* Au1 Nb8 [I4/mmm], under biaxial strain of -1% in the (001) plane: HSE12s V/N 17.6 A^3/atom
* ordered Ge₀.₇₅Si₀.₂₅ [P2₁/m], under biaxial strain of -1% in the (001) plane: DFT-LDA V/N 20.9 A^3/atom
* Ir1 V1 [Pm-3m]: PET-OMat-S (machine-learned potential) V/N 14.2 A^3/atom; vs experiment: Ir1 V1 (P4/mmm): volume 13.79 Å³/atom (diffraction)
* Co6HfGe4 [P-6m2]: HSE06 hybrid DFT V/N 12.4 A^3/atom
* Mg2 N4 Si1 Sn1 [I-4], under biaxial strain of -3% in the (001) plane: MACE-MPA-0+D3(BJ) (machine-learned potential) V/N 12.0 A^3/atom
* Sn1 Ta1 Ti2 [P4₂/mmc]: PET-OMat-S (machine-learned potential) V/N 18.3 A^3/atom
* CsMnO2 [Fd-3m]: DFT-LDA V/N 18.6 A^3/atom
* Cl1 F1 H4 K6 [C2/m]: PET-MAD-S 1.6 (machine-learned potential) V/N 23.4 A^3/atom
* HfN [P63/mmc]: r2SCAN meta-GGA V/N 11.5 A^3/atom; vs experiment: HfN (Fm-3m): volume 11.53 Å³/atom (diffraction)
* Al4 C1 O4 [Cmc2₁]: HSE06 hybrid DFT V/N 12.4 A^3/atom; vs experiment: volume 12.46 Å³/atom (diffraction)
* Al2 La4 O1 [I4/mmm]: DFT (PBEsol) V/N 27.4 A^3/atom
* As4 Ga3 In4 Sb3 [R3m], under an applied pressure of 8 GPa: PET-OMat-S+D3(BJ) (machine-learned potential) V/N 25.5 A^3/atom
* ordered Hg₀.₆Zn₀.₄S [I-4m2], -0.5% axial strain in the [001] direction: Stillinger-Weber (force field) V/N 22.8 A^3/atom
* Ge1 Hf1 Nb1 Ti1 [P4mm]: HSE06 hybrid DFT V/N 17.7 A^3/atom
* Al8 Pt6 Si1 [R-3]: DFT (PBEsol) V/N 15.7 A^3/atom
* Au3 Mg2 Rh1 Zn10 [Cm]: r2SCAN meta-GGA V/N 15.7 A^3/atom